| Formula | Symmetry | System | observed | Functional | Remark | Mean atomic volume [Å^3/atom] |
|---|---|---|---|---|---|---|
| ordered InAs0.25Sb0.75 | P-4m2, tetragonal | - | - | PET-MAD-S 1.6 (machine-learned potential) | - | 33.2 |
| ordered Zr0.4Ti0.6N | R-3m, rhombohedral | P = 1.5 GPa | - | PET-OMat-S (machine-learned potential) | - | 10.6 |
| altaite (PbTe) | - | - | volume = 33.61 Å³/atom (298 K, diffraction) | DFT (PBEsol) | - | 33.3 |
| ordered ZnGeAs0.5P1.5 | C2, monoclinic | P = 3 GPa | - | DFT (PBE) | - | 20.4 |
| V2Ti2HfN5 | R3m, rhombohedral | +1.6% biaxial strain parallel to (0001) | - | GFN1-xTB (tight binding) | - | 8.9 |
| ordered Ga2.5Al2.5C3As | P3m1, trigonal | - | - | DFT (PBEsol) | - | 14.1 |
| NiPtMnFe | P2/m, monoclinic | - | - | DFT (PBE) | not the ground state; doubtful | 13.3 |
| ordered KTa0.5Nb0.5O3 | P4/mmm, tetragonal | ε_[100] = +1.5%, uniaxial | - | DFT-LDA | - | 12.5 |
| ordered GaSb0.25As0.75 | P-43m, cubic | - | - | DFT (PBEsol) | - | 24.1 |
| BiBaO3 | Pm-3m, cubic | - | BiBaO3 (C2/m): volume = 16.51 Å³/atom (diffraction) | revTPSS | - | 16.9 |
| Co2LiS4 | Fd-3m, cubic | - | - | DFT (PBE) | - | 16.0 |
| breithauptite (NiSb) | P63/mmc | -2% uniaxial strain along [0001] | unstrained NiSb (P63/mmc): volume = 17.22 Å³/atom (diffraction) | r2SCAN meta-GGA | - | 17.0 |
| δ-Ni2Si | - | ε_[001] = -0.5%, uniaxial | unstrained Ni2Si (Pnma): volume = 10.92 Å³/atom (diffraction) | DFT (PBEsol) | - | 10.6 |
| rock salt AgCl | - | -1.5% biaxial strain parallel to (110) | unstrained AgCl (Fm-3m): volume = 21.33 Å³/atom (diffraction) | DFT (PBEsol) | - | 20.0 |
| MnCl2 | C2/m, monoclinic | - | - | DFT-LDA | - | 20.5 |
| TiO2 | P4_2/nmc, tetragonal | P = 16 GPa | TiO2 (P42/mnm) at ambient pressure: volume = 10.41 Å³/atom (diffraction) | GFN1-xTB (tight binding) | doubtful: it relaxed to a cell whose proportions differ from the given one's by over 8% | 8.5 |
| ScNbH2 | Pmmm | +2.4% uniaxial strain along [100] | - | MACE-MPA-0 (machine-learned potential) | - | 11.7 |
| Sn3Ge3N8 | Pm | -1% biaxial strain in the (001) plane | - | PET-OMat-S+D3(BJ) (machine-learned potential) | - | 14.1 |
| ordered Ti0.25Zr0.75O2 | P2/m, monoclinic | - | - | DFT (PBEsol) | - | 12.1 |
| ordered GeS0.5Se0.25Te0.25 | Pm, monoclinic | - | - | rev-vdW-DF2 | - | 23.7 |
| Co3IrSi8 | R-3m, rhombohedral | P = 4 GPa | - | GFN1-xTB (tight binding) | - | 14.1 |
| ordered Hg0.5Zn0.5Se | P3m1, trigonal | - | - | SevenNet-l3i5 (machine-learned potential) | - | 27.1 |
| Co3Pt2Fe2 | I4/mmm, tetragonal | +1.5% biaxial strain parallel to (100) | - | MACE-MPA-0 (machine-learned potential) | - | 13.1 |
| ZrCuTlN2 | P-4m2, tetragonal | - | - | PET-OMat-S (machine-learned potential) | - | 18.6 |
| SnWO5 | Pmc21 | -2% uniaxial strain along [001] | - | r2SCAN meta-GGA | - | 15.5 |
| cubic BaTiO3 | Pm-3m | at 4 GPa, started as Pm-3m | BaTiO3 (Pm-3m) at ambient pressure: volume = 12.87 Å³/atom (diffraction) | DFT-LDA | - | 12.0 |
| CaBaTi2O6 | P4/mmm | - | - | revPBE | - | 12.6 |
| PtCoIrSi6 | P3m1, trigonal | P = 4.5 GPa | - | DFT (PBEsol) | - | 14.2 |
| Ni7Si4 | P-6m2 | +1% biaxial strain in the (0001) plane | - | MACE-MPA-0 (machine-learned potential) | - | 11.8 |
| antifluorite Mg2Sn | Fm-3m | at 6 GPa | Mg2Sn (Fm-3m) at ambient pressure: volume = 25.73 Å³/atom (diffraction) | r2SCAN meta-GGA | - | 23.1 |
| ScIn3O6 | R3, rhombohedral | -0.75% biaxial strain parallel to (0001) | - | DFT (PBEsol) | - | 12.4 |
| AgCo2Ir | P4/mmm, tetragonal | - | - | DFT (PBE) | - | 13.6 |